Calculated properties

formula	symmetry	case	observed	theory	result
ScS (scandium monosulphide)	P6$_3$/mmc, #194	spin-orbit: if heavy	ScS (Fm-3m): superconducting temperature 4.8 K (by specific heat, on a polycrystal)	isotropic Eliashberg theory in r²SCAN	isotropic Migdal–Eliashberg critical temperature 0.0 K
LuScO3	R-3	-	-	HSE06+D3	computed E$_{gap}$ 6.41 eV